Computed values

Crystal, Space group, System, Functional, Remark, Highest-frequency Γ mode without LO–TO splitting [1/cm], measured
Cd3HgS2Se2, No. 156, "under biaxial strain of +3% in the (0001) plane, other dimensions fixed", SevenNet-l3i5+D3(BJ) (machine-learned potential), without LO-TO splitting, 256, -
TaSiC2, No. 186, -, GGA-PBEsol, without LO-TO splitting, 711, -
ordered Si0.5Ge0.5, No. 51, -, GGA-PBE, without LO-TO splitting, 466, "Si0.5Ge0.5 (diamond-type random alloy, Fd-3m): highest zone-centre phonon 490 cm⁻¹ (film, 300 K, Raman scattering)"
AgAl, No. 166, -, GGA-PBE, without LO-TO splitting, 243, -
Au3Rb5, No. 156, -, PET-OMAD-S (machine-learned potential), without LO-TO splitting, 116, -
Ti2PbCaO6, No. 121, -, MACE-MPA-0 (machine-learned potential), without LO-TO splitting, 777, -
TlPbI3, Pm-3m, -, GGA-PBE, without LO-TO splitting, 72, -
ordered ZnS0.5Se0.5, No. 156, -, GGA-PBE, without LO-TO splitting, 316, -
VTa3O10, No. 6, (100) in-plane biaxial strain of +0.75%, GGA-PBEsol, without LO-TO splitting, 962, -
Ga5InAs2N8, No. 111, -, GFN1-xTB (tight binding), without LO-TO splitting, 504, -
NiCo6Fe7, No. 10, -, PET-OMat-S (machine-learned potential), without LO-TO splitting, 278, -
ordered Sc0.75In0.25N, No. 139, -, GGA-PBEsol, without LO-TO splitting, 523, -
Ti2SrBaO6, No. 99, uniaxial strain ∥ [100]: -1.2%, rigid-ion Morse (force field), without LO-TO splitting, 698, -
tetragonal AgI, No. 129, (001) in-plane biaxial strain of +3%, optB88-vdW, without LO-TO splitting, 110, "AgI (P63mc): highest zone-centre phonon 112 cm⁻¹ (nanostructure, Raman scattering)"
PbGeP2, No. 156, -, PET-OMAD-S+D3(BJ) (machine-learned potential), without LO-TO splitting, 403, -
Ti2CSn MAX phase, -, -, GGA-PBEsol, without LO-TO splitting, 629, -
wurtzite GaP, No. 186, -, MS2, without LO-TO splitting, 381, "GaP (zinc blende, F-43m): highest zone-centre phonon 367 cm⁻¹ (Raman spectroscopy)"
V2Se5, No. 65, -, PET-OMat-S (machine-learned potential), without LO-TO splitting, 242, -
KH, No. 225, -, r²SCAN, without LO-TO splitting, 487, -
L12 Au3Pd, -, -, EAM (force field), without LO-TO splitting, 146, -
wurtzite InSb, P63mc, +1.6% biaxial strain in the (0001) plane, r²SCAN, without LO-TO splitting, 169, "unstrained InSb (zincblende, F-43m): highest zone-centre phonon 179.6 cm⁻¹ (300 K, polarized micro-Raman)"
CdMg2Ge3O6, No. 8, -, MACE-MPA-0 (machine-learned potential), without LO-TO splitting, 668, -
Al3Sb2As, No. 156, -, LDA, without LO-TO splitting, 362, -
AgNaClBr, No. 160, -, PET-MAD-S 1.6 (machine-learned potential), without LO-TO splitting, 176, -
NbLiO2, No. 194, "under biaxial strain of +1% in the (0001) plane, other dimensions fixed", GGA-PBE, without LO-TO splitting, 672, -
Al2NP, No. 156, (10-10) in-plane biaxial strain of -1.5%, MACE-MPA-0 (machine-learned potential), without LO-TO splitting, 664, -
SnNaSb, No. 129, -, GGA-PBE, doubtful; without LO-TO splitting, 182, -
theta-TaN, -, (0001) in-plane biaxial strain of -1.2%, GGA-PBE, without LO-TO splitting, 543, -
TiGe2O6, No. 21, -, GGA-PBEsol, without LO-TO splitting, 996, -
Zn3Cd2Se3Te2, No. 160, -, Stillinger-Weber (force field), without LO-TO splitting, 312, -
TaSTe, -, "atomically thin sheet, strained +2% along both in-plane axes", SevenNet-0 (machine-learned potential), without LO-TO splitting, 247, -
AlInO3, No. 194, "under biaxial strain of +2% in the (10-10) plane, other dimensions fixed", PET-OMAD-S (machine-learned potential), without LO-TO splitting, 694, -